Pb₂CdSn₂S₅ (R-3m)
functional: LDA
remark: doubtful: it includes the strain energy of another functional's geometry
formation enthalpy: -0.53 eV/atom

RuRh2Ga3 (P4/mmm)
functional: MS1
remark: doubtful: it includes the strain energy of another functional's geometry
formation enthalpy: -0.66 eV/atom

Ag₄Pt₅ (I4/mmm)
functional: PET-OMAD-S (machine-learned potential)
formation enthalpy: 0.07 eV/atom

As₂Se₃ (Pnma)
functional: HSE06
formation enthalpy: -0.10 eV/atom
measured: As2Se3 (P21/c): formation enthalpy -85.9 kJ/mol (at 298 K, by fluorine combustion calorimetry)

RbGeF₂Cl (P2₁/m)
functional: PBEsol+D3(BJ)
remark: doubtful: it includes the strain energy of another functional's geometry
formation enthalpy: -2.12 eV/atom

SrB2C2 (I4/mcm)
functional: LDA
remark: doubtful: it includes the strain energy of another functional's geometry
formation enthalpy: -0.32 eV/atom

ZrScPd16 (C2/m)
functional: r²SCAN
formation enthalpy: -0.44 eV/atom

In₆TeSeF₁₄ (Cm)
functional: rev-vdW-DF2
formation enthalpy: -2.13 eV/atom